Computed values

According to r2SCAN+rVV10, Cu3Ti2 (P4/nmm, no. 129) has a volume of 13 Å³ per atom. When Cu3Ti2 (P4/nmm) is measured, the volume is 13.67 Å³/atom (diffraction).
At the r²SCAN level, Zr2MgO5 (Cmcm, no. 63) shows a volume of 13 Å³ per atom.
At the r2SCAN0 level, CaGa4O7 (C2/c) shows a volume of 13 Å³ per atom. In experiments on it, the volume is 13.36 Å³/atom (diffraction).
According to r²SCAN, NbTlTeO6 (Ima2, no. 46) has a volume of 15 Å³ per atom.
According to r²SCAN, C36 Fe2Zr has a volume of 15 Å³ per atom. When Fe2Zr (Fd-3m) is measured, the volume is 14.83 Å³/atom (diffraction).
According to r²SCAN, Zr4InN3 (P63/mmc, no. 194) has a volume of 15 Å³ per atom.
At the r2SCANh level, SnAg2BaS4 (I222, no. 23) shows a volume of 25 Å³ per atom. In experiments on it, the volume is 24.78 Å³/atom (diffraction).
According to r²SCAN, ErZnIn (P63/mmc) has a volume of 22 Å³ per atom.
According to PBE0, Hf3Sr2O8 (C2/m, no. 12) has a volume of 15 Å³ per atom.
According to B3LYP, CdCu2GeTeSe3 (Cm, no. 8) has a volume of 26 Å³ per atom.
At the r2SCAN+rVV10 level, In6Se3S2 (P21/m, no. 11) shows a volume of 29 Å³ per atom.
At the r²SCAN level, CaCu5-type lanthanum pentanickel shows a volume of 14 Å³ per atom. Experiment gives it a volume of 14.46 Å³/atom (diffraction).